Simulation summary

| formula | symmetry | measured | theory | remark | formation energy [eV per atom] |
|---|---|---|---|---|---|
| VTa2C3 | P-3m1 | - | r2SCAN meta-GGA | doubtful: it includes the strain energy of another functional's geometry | -0.65 |
| CrAgSrF6 | P-31c | - | PBE+U | - | -3.05 |
| Ni4GeSi3 | R3 | - | DFT (PBE) | doubtful: it includes the strain energy of another functional's geometry | -0.31 |
| TiIrSi2 | P4/mmm | - | DFT-LDA | - | -0.61 |
| SrPbBr4 | P4/nmm | - | r2SCAN+D3(BJ) | - | -1.76 |
| MgSb2O6 | P-42_1m | MgSb2O6 (P42/mnm): formation enthalpy = -1733 kJ/mol (at 298 K, from the Gibbs energy and entropy) | PBEsol+D3(BJ) | doubtful: it includes the strain energy of another functional's geometry | -1.77 |
| Al5AgTi2 | P2 | - | DFT (PBEsol) | - | -0.16 |
| In2Ag3Au | P-6m2 | - | DFT (PBEsol) | - | -0.08 |